## As2 Mg1 Rh1 in R3m
DFT-LDA results
volume: 22.4 Å³ per atom

## Al1 La2 S6 Ti1 in P4/mmm
DFT (PBEsol) results
volume: 19.9 Å³ per atom

## Fe in I4/mmm
EAM (force field) results
remark: doubtful
volume: 12.2 Å³ per atom
experiment: Fe (Im-3m): volume = 11.70 Å³/atom (8 K, diffraction)

## As2 O9 Pb1 Sb2 in I4/mmm
DFT (PBE) results
volume: 15.4 Å³ per atom

## LiCu3Al4O8 in C2
rigid-ion Morse (force field) results
volume: 9.7 Å³ per atom

## Nb1 O5 Ta1 in I4mm
PET-OMat-S+D3(BJ) (machine-learned potential) results
volume: 19.3 Å³ per atom

## Fe1 Ni1 in Pm3̄m
DFT (PBEsol) results
volume: 11.1 Å³ per atom
experiment: Fe1 Ni1 (P4/mmm): volume = 11.49 Å³/atom (diffraction)

## Re1 Zn1 in Pm3̄m
DFT (PBEsol) results
volume: 13.6 Å³ per atom